Computed values

DFT (PBE) predicts that AlV<sub>2</sub>C MAX phase has a cell volume per atom of 12 Å3/atom.

PET-MAD-S 1.6 (machine-learned potential) gives Zn<sub>2</sub>CaSb<sub>2</sub> (P-3m1) (under 6 GPa) a cell volume per atom of 23 Å3/atom. In the lab, Zn2CaSb2 (P-3m1) at ambient pressure shows a volume of 25.50 Å³/atom (diffraction).

DFT (PBEsol) predicts that RuCuAl2 (P4/mmm) has a room-temperature resistivity of 9 uOhm cm.

r2SCAN meta-GGA predicts that zinc-blende AlP (F-43m) has a cell volume per atom of 20 Å3/atom.

DFT (PBEsol) gives YGaN2 (I-42d) a hole conductivity effective mass (directional harmonic mean) of 1.014 m_0.

r2SCAN meta-GGA predicts that hexagonal ReB<sub>2</sub> (-0.5% [0001] uniaxial strain) has a cell volume per atom of 9 Å3/atom. Measurements on unstrained ReB2 (P63/mmc) find a volume of 9.08 Å³/atom (diffraction).

DFT (PBEsol) predicts that Nb3Ir (Pm-3n) has a cell parameter a of 5.111 Å, a crystal density of 11.71 g/cc and a ⟨d<sub>NN</sub>⟩ of 2.631 Å. Measurements on it find a = 5.133 Å (A15) and a density of 11.52 g/cm³.

LAK predicts that HgBeS<sub>2</sub> (R3m) (remark: without LO-TO splitting) has a highest Γ-point phonon frequency of 599 1/cm.

DFT (PBEsol) gives AlBNAs (R3m) (under 4 GPa) a lowest ω<sub>opt</sub>(Γ) (< 0 if imaginary) of 148.6 1/cm.

HSE06@PBE gives cubic AlN (F-43m) a theoretical E<sub>gap</sub> of 4.6 eV. Experimentally, it has a band gap of 5.4 eV (zincblende, 298 K).

HSE06 hybrid DFT predicts that cubic CdS (F-43m) ((001)-plane biaxial strain: +1.2%) has a theoretical lowest direct bandgap of 1.782 eV. As measured, unstrained CdS (zincblende, F-43m) has a band gap of 2.4 eV (300 K, direct).

r2SCAN+SOC gives tetragonal CsO<sub>2</sub> (I4/mmm) ((110)-plane biaxial strain: +3%) a theoretical E<sub>gap</sub> of 0.0 eV.

HSE06 hybrid DFT predicts that cubic ZnSe has a theoretical lowest direct bandgap of 2.502 eV. In experiments on it, the band gap is 2.7 eV (p-type).

DFT (PBEsol) predicts that diamond-cubic Ge (Fd-3m) has a polycrystalline Poisson's ratio ν (Hill average) of 0.212, a longitudinal acoustic velocity (polycrystalline average) of 4.986 km/s, a transverse sound velocity v<sub>t</sub> of the polycrystalline aggregate of 3.012 km/s and an elastic Debye temperature θ<sub>D</sub> of 349.5 K. Measurements on it find a Poisson's ratio of 0.278 (diamond cubic, 125 to 375 K), a longitudinal speed of sound of 5.41 km/s, a transverse speed of sound of 3.26 km/s and a Debye temperature of 378 K (diamond, 0 K).

PET-OMAD-S (machine-learned potential) gives rock-salt SrTe (Fm-3m) a cell volume per atom of 36 Å3/atom.

DFT (PBEsol) predicts that wurtzite MgO (remark: doubtful; without LO-TO splitting) has a highest Γ-point phonon frequency of 526 1/cm. In the lab, MgO (rocksalt, Fm-3m) shows a highest zone-centre phonon of 396 cm⁻¹ (single crystal, 300 K, infrared spectroscopic ellipsometry).

PET-OMat-S (machine-learned potential) gives AlGaN<sub>2</sub> (P4/mmm) (-2% [001] uniaxial strain) (remark: without LO-TO splitting) a highest Γ-point phonon frequency of 677 1/cm.

r2SCAN meta-GGA predicts that TiTa<sub>3</sub>C<sub>2</sub> (P3m1) has a theoretical E<sub>gap</sub> of 0.0 eV.

DFT (PBE) predicts that bcc Li (starting from a body-centered cubic lattice) has a density of electronic states g(E) within roughly 0.4 eV on either side of the Fermi level of 0.481 states/eV per atom.

DFT (PBEsol) gives dhcp La (P63/mmc) a second-order elastic constant C<sub>13</sub> of 8.69 GPa, a second-order elastic constant C<sub>33</sub> of 62.53 GPa, a second-order elastic constant C<sub>44</sub> of 16.47 GPa, a Drude ħω_p (rms average over x, y and z) of 4.104 eV, an in-plane Drude plasma frequency of 3.961 eV and an ω<sub>p</sub> ∥ c of 4.376 eV.

DFT (PBEsol) gives Pt (Fm-3m) a room-temperature resistivity of 8 uOhm cm. Experimentally, it has a resistivity of 9.83 μΩ cm (annealed).

r2SCAN meta-GGA predicts that KO<sub>3</sub>Cl phase II has a hole conductivity effective mass (directional harmonic mean) of 2.663 m_0.

GLLB-SC gives zinc-blende InP (F-43m) a conduction-band effective mass of 0.08 m_0. In experiments on it, the electron mass is 0.08 m_e (zincblende, 298 K).

GFN1-xTB (tight binding) predicts that B<sub>3</sub>N<sub>2</sub>P (I-4m2) has an incompressibility of 277 GPa.